Computed values

Crystal; Symmetry; Case; Theory; Remark; Result; experiment
Ti2PtAl3; Cmmm; -; TM; -; energy of formation -0.65 eV per atom; -
AgAu3Ta4Zr4; I4mm, no. 107; -; HSE; -; volume 19.2 Å³ per atom; -
CuAg; I41/amd; -; r²SCAN+SOC; -; calculated band gap 0.00 eV; -
Co2CuSi2; P4/mbm, no. 127; -; GGA-PBEsol; -; "density of states within about 0.2 eV of the Fermi level 0.307 states/eV per atom; shear modulus (Hill average) 94.42 GPa; Young's modulus (Hill average) 247.4 GPa; elastic constant C11 315.6 GPa; elastic constant C12 190.1 GPa; elastic constant C13 130.8 GPa"; -
chalcopyrite zinc tin arsenide; -; -2.4% uniaxial strain along [001]; GGA-PBEsol; doubtful: differences from other cells or methods may come from unequal k-meshes, smearings or other settings; lowest optical phonon at the zone centre (negative if imaginary) 57.54 cm⁻¹; -
SrYAl4; F-43m; -0.5% biaxial strain in the (110) plane; r²SCAN; -; volume 21.5 Å³ per atom; -
AgPdSr2; P4/mmm, no. 123; -; r²SCAN; -; energy of formation -0.40 eV per atom; -
MgIrZn; I4mm; -; PET-OMAD-S (machine-learned potential); -; lowest optical phonon at the zone centre (negative if imaginary) 160.8 cm⁻¹; -
trigonal selenium; P3121, no. 152; +2.25% shear strain between [0001] and [1-100]; r²SCAN+D3(BJ); without LO-TO splitting; top optical phonon 234 cm⁻¹; unstrained Se (chain-structured selenium, P3121): highest zone-centre phonon 236 cm⁻¹ (powder, Raman spectroscopy)
Ba2O; P4/nmm; -; OFR2; -; calculated band gap 0.00 eV; -
MgHfN2; R-3m; -0.5% uniaxial strain along [0001]; rVV10; -; "energy relative to the unstrained cell 0.386 meV/atom; uniaxial stress, positive in tension -1.700 GPa"; -
I4MnRb2; I4/mmm, no. 139; -2.25% biaxial strain in the (001) plane; M06-SX; -; net moment 0.00 μB per atom; -
AgZr3; Pm-3n, no. 223; -; PET-OMAD-S (machine-learned potential); -; volume 20.5 Å³ per atom; AgZr3 (P4/mmm): volume 20.78 Å³/atom (diffraction)
AlC2Ta3 MAX phase; -; +1.5% uniaxial strain along [0001]; r²SCAN; -; lowest optical phonon at the zone centre (negative if imaginary) 48.19 cm⁻¹; -
Al4NbTi3; C2, no. 5; -; r²SCAN; -; energy of formation -0.36 eV per atom; -
AlGaIn2S4; I-42m, no. 121; -; PET-MAD-S 1.6 (machine-learned potential); -; volume 23.5 Å³ per atom; -
zincblende indium antimonide; -; -2% uniaxial strain along [110]; DFT-LDA; -; "energy relative to the unstrained cell 2.451 meV/atom; uniaxial stress, positive in tension -1.200 GPa"; -
AuCMnSc2; P4/mmm, no. 123; -; HSE; not the ground state; bulk modulus 114 GPa; -
CsTaAs2; I-42d; -; r²SCAN; -; energy of formation -0.40 eV per atom; -
SSbSc2; C2/m, no. 12; -; LDA (VWN); -; density of states within about 0.4 eV of the Fermi level 0.484 states/eV per atom; -
NiN; F-43m; -; LDA (VWN); -; calculated band gap 0.00 eV; -
Ni3PdSi8; Pm-3m, no. 221; -; GFN1-xTB (tight binding); -; highest zone-centre vibration of the computed cell 251.8 cm⁻¹; -
Al2Mn; P4/mmm, no. 123; -; PET-OMat-S (machine-learned potential); -; volume 16.0 Å³ per atom; -
HfZn; Pm-3m; -; DFT-LDA; -; density of states within about 0.4 eV of the Fermi level 0.464 states/eV per atom; -
BaZnCd3; I4mm; on the lattice of BaZnIn3; HISS; -; density of states within about 0.2 eV of the Fermi level 0.611 states/eV per atom; -
Hg3MgSeTe3; R3m, no. 160; -; PET-OMat-S (machine-learned potential); -; volume 34.8 Å³ per atom; -
TaMoRu3Ir3; P-6m2; -; BLYP; doubtful: it includes the strain energy of another functional's geometry; energy of formation -0.31 eV per atom; -
KNa2AuO2; Pnnm; -; WC; -; energy of formation -1.18 eV per atom; -
gamma′-tetranickel nitride; -; -; GGA-PBEsol; -; energy of formation 0.04 eV per atom; -
Pt2VW; C2/m, no. 12; -; PET-OMat-S (machine-learned potential); -; volume 15.0 Å³ per atom; -
MoPt2Ta5; P-4m2, no. 115; -; GGA-PBEsol; -; bulk modulus 249 GPa; -
AlMg2NbO6; Fm-3m, no. 225; -; GGA-PBEsol; without LO-TO splitting; top optical phonon 944 cm⁻¹; -